{"compound": "W3Ta4Ti", "space_group": "P4/mmm, no. 123", "method": "r2SCAN", "magnetic moment per atom [μB/atom]": 0.0}
{"compound": "Hf4BN2", "space_group": "Cmcm, no. 63", "method": "r2SCAN", "magnetic moment per atom [μB/atom]": 0.0}
{"compound": "Ti4Al2CO", "space_group": "P-3m1", "method": "r2SCAN", "magnetic moment per atom [μB/atom]": 0.0}
{"compound": "Ba2MgIr4Ge4", "space_group": "Cmcm", "method": "r²SCAN+rVV10", "magnetic moment per atom [μB/atom]": 0.0}
{"compound": "Y3ScO6", "space_group": "R-3", "method": "r2SCAN", "magnetic moment per atom [μB/atom]": 0.0}
{"compound": "antiperovskite RhFe3N", "observed": "saturation moment per atom = 1.66 μB (powder, saturation magnetisation)", "method": "r2SCAN", "magnetic moment per atom [μB/atom]": 1.9}
{"compound": "FeAs4", "space_group": "C2221, no. 20", "method": "r2SCAN", "magnetic moment per atom [μB/atom]": 0.0}
{"compound": "ZnCa3O", "space_group": "Pm-3m, no. 221", "method": "r²SCAN+rVV10", "magnetic moment per atom [μB/atom]": 0.0}
{"compound": "Mg2MoO4", "space_group": "P4122", "method": "r²SCAN+U", "magnetic moment per atom [μB/atom]": 0.0}
{"compound": "TiPb2O4", "space_group": "Pnma, no. 62", "method": "HSE06", "magnetic moment per atom [μB/atom]": 0.0}
{"compound": "PrKTe2", "space_group": "R-3m, no. 166", "method": "r2SCAN", "remark": "4f moments left out", "magnetic moment per atom [μB/atom]": 0.0}
{"compound": "ScMn4Ga4Al4", "space_group": "I4/mmm", "method": "r2SCAN", "magnetic moment per atom [μB/atom]": 0.8}
{"compound": "spinel Fe2MnO4", "observed": "saturation moment per atom = 0.714 μB (spinel, 0 K)", "method": "r2SCAN", "magnetic moment per atom [μB/atom]": 0.7}
{"compound": "Mo5Nb3", "space_group": "Im-3m, no. 229", "method": "r2SCAN", "magnetic moment per atom [μB/atom]": 0.0}
{"compound": "K4PdP2O8", "space_group": "P-1, no. 2", "method": "r²SCAN+rVV10", "magnetic moment per atom [μB/atom]": 0.0}
{"compound": "wurtzite-stannite SnZnCu2S4", "method": "HSE06", "magnetic moment per atom [μB/atom]": 0.0}